First-principles data

## AlCuAgNi (No. 47)
MACE-MPA-0 (machine-learned potential) results
cell volume per atom: 13.5 Å³ per atom

## GaAg₄Y (No. 65)
GGA-PBEsol results
cell volume per atom: 19.0 Å³ per atom

## Zn2MoO4 (C2/c)
GGA-PBEsol results
cell volume per atom: 13.1 Å³ per atom

## Ge₅SnS₅Se (No. 156), at 4.5 GPa
r2SCAN meta-GGA results
cell volume per atom: 19.9 Å³ per atom

## Al₅Co₂Ta (No. 139)
HISS+SOC results
cell volume per atom: 13.3 Å³ per atom

## ordered Cu₂ZrTe₂.₅S₀.₅ (No. 8)
PET-OMAD-S (machine-learned potential) results
cell volume per atom: 23.4 Å³ per atom

## ordered Mg₀.₄Hg₀.₄Zn₀.₂Te (No. 119), +1% biaxial strain in the (001) plane
SevenNet-l3i5 (machine-learned potential) results
cell volume per atom: 34.8 Å³ per atom

## Li2SnF6 (P321), +2% biaxial strain in the (10-10) plane
HSE06 hybrid DFT results
remark: doubtful: this method may have relaxed the cell to another structure than the given one
cell volume per atom: 12.0 Å³ per atom

## TaNaO₂ (No. 194)
GGA-PBEsol results
cell volume per atom: 10.8 Å³ per atom

## scheelite scandium vanadate, -1% biaxial strain in the (001) plane
r2SCAN meta-GGA results
cell volume per atom: 10.4 Å³ per atom
experimental value: unstrained ScVO4 (I41/amd): volume = 11.79 Å³/atom (296 K, diffraction)

## GaCoGe (No. 129), -1.2% biaxial strain in the (001) plane
GGA-PBEsol results
cell volume per atom: 13.7 Å³ per atom

## Al₄CoNb₂ (No. 8), spins alternating (001) planes
r2SCAN meta-GGA results
cell volume per atom: 15.4 Å³ per atom